Ti3N4 (R-3m) by BEEF-vdW => bulk modulus K 207 GPa [expt.: Ti3N4 (I-43d): bulk modulus = 290 GPa (X-ray P-V equation of state in a diamond anvil cell)]
F2 O6 P2 S1 (#147) by rVV10 => bulk modulus K 32 GPa
Ta5Co (Cmmm) by EAM (force field) => bulk modulus K 167 GPa
C3 Nb4 V2 (#157) by DFT-PBEsol => bulk modulus K 227 GPa
CaPtAu2 (P4/mmm) by optPBE-vdW => bulk modulus K 102 GPa
Cl3 I3 In2 K1 Y1 (#1) by DFT-PBEsol => bulk modulus K 13 GPa
Be1 Cu2 S2 Se2 Sn1 (#5) by DFT-PBEsol => bulk modulus K 77 GPa
Ba2HfSe4 (I4/mmm) by DFT-PBEsol => bulk modulus K 54 GPa